Simulation summary

Formula & Space group & System & Theory & Remark & Result & lab value \\
\hline
FePtPdNi & Pmmm & -3.6% biaxial strain in the (010) plane & BLYP & - & density of states within about 0.2 eV of the Fermi level 1.008 states/eV per atom; mean Fermi velocity 2.882 10⁵ m/s; spin polarisation near the Fermi level -56.48 %; largest spin moment on one atom 3.081 μB & - \\
Ba$_{3}$Mn$_{2}$O$_{8}$ & R$\bar{3}$m & - & revPBE & - & theoretical band gap 1.19 eV & - \\
ordered W$_{0.5}$Mo$_{0.5}$B$_{2}$ & P$\bar{3}$m1 & P$\bar{3}$m1 site ordering, fraction of unlike pairs = 14% & PBEsol & - & lattice constant a 3.002 Å; lattice constant c 13.92 Å; density 9.878 g/cm³; mean distance to the nearest neighbour 1.932 Å & - \\
CdP$_{2}$SnS$_{6}$ & - & isolated sheet & PBEsol & - & formation energy -0.38 eV/atom & - \\
Lu$_{2}$O$_{2}$Se & P$\bar{3}$m1 & - & GW (G0W0@PBE) & doubtful & theoretical smallest direct gap 3.398 eV & - \\
Mn$_{6}$AgZnN$_{2}$ & P4/mmm & +1% uniaxial deformation along [110] & RPBE & - & net magnetic moment 1.08 μB/atom & - \\
HfPb$_{4}$Ge$_{5}$ & I$\bar{4}$ & - & PET-OMat-S (machine-learned potential) & - & volume 32.6 Å³/atom & - \\
K5NaTe3 & P-62m & - & vdW-DF2 & - & volume 43.8 Å³/atom & - \\
Na$_{3}$PaF$_{8}$ & I4/mmm & +2.4% [001] uniaxial strain, lateral dimensions fixed & PBEsol & - & static dielectric constant 7.3 & - \\
ordered PbS$_{0.5}$Se$_{0.5}$ & R$\bar{3}$m & +3% biaxial strain parallel to (0001) & HSE06 & - & theoretical smallest direct gap 0.768 eV & unstrained PbS0.5Se0.5 (alloy, Fm-3m): band gap = 0.33 eV (300 K) \\
ordered WS$_{1.25}$Te$_{0.75}$ & Pm & pressurized to 4 GPa & LDA & - & theoretical smallest direct gap 0.688 eV & - \\
NaLiSb2F12 & R-3m & -0.8% biaxial strain in the (10-10) plane & RPBE & - & energy relative to the unstrained cell 0.267 meV/atom; mean in-plane stress, positive in tension -0.269 GPa & - \\
MnCuSb & F-43m & on the lattice of MnPtSb & r2SCAN & - & elastic Debye temperature 269.6 K & - \\
SiC & P3m1 & - & PET-OMat-S (machine-learned potential) & - & volume 10.9 Å³/atom & SiC (R3m): volume = 10.33 Å³/atom (diffraction) \\
ZrTa$_{4}$C$_{5}$ & R$\bar{3}$m & - & PET-OMAD-S (machine-learned potential) & - & lowest optical phonon at the zone centre (negative if imaginary) 77.82 cm⁻¹ & - \\
Cu2CdSnO4 & P-3m1 & +1.5% biaxial strain in the (0001) plane, other dimensions held & PBEsol & - & net magnetic moment 0.08 μB/atom & - \\
KYMo$_{2}$O$_{6}$ & P4/mmm & - & PBE & - & volume 12.5 Å³/atom & - \\
PbO & - & isolated sheet, +2% uniaxial strain along the shortest lattice vector & r2SCAN & - & ionization energy 5.07 eV & - \\
CuAu-ordered GaP$_{0.5}$As$_{0.5}$ & P$\bar{4}$m2 & +1% biaxial strain parallel to (001) & HSE06@PBE & - & theoretical smallest direct gap 1.431 eV & GaP0.5As0.5 (alloy, F-43m): smallest direct gap = 2.04 eV (polycrystal, 1e+17 carriers per cm³, 300 K, electroreflectance) \\
NbMoN$_{2}$ & P$\bar{6}$m2 & - & MACE-MPA-0 (machine-learned potential) & - & elastic constant C44 141.6 GPa; Poisson's ratio (Hill average) 0.316; longitudinal speed of sound in a polycrystal 8.757 km/s; transverse speed of sound in a polycrystal 4.542 km/s; elastic Debye temperature 692.3 K & - \\
vacancy-ordered double perovskite Cs2SnCl6 & Fm-3m & +1.6% uniaxial strain along [001] & r2SCAN+D3(BJ) & - & volume 30.7 Å³/atom & unstrained Cs2SnCl6 (Fm-3m): volume = 30.97 Å³/atom (diffraction) \\
Zn8Se7Te & R3m & - & PET-OMat-S (machine-learned potential) & - & lowest optical phonon at the zone centre (negative if imaginary) 23.98 cm⁻¹ & - \\
Mo$_{3}$Fe$_{3}$In$_{2}$ & R$\bar{3}$m & - & PBEsol & - & formation energy 0.31 eV/atom & - \\
Sr2PbZrO6 & Fm-3m & at 7.5 GPa & LDA & - & theoretical band gap 3.14 eV & - \\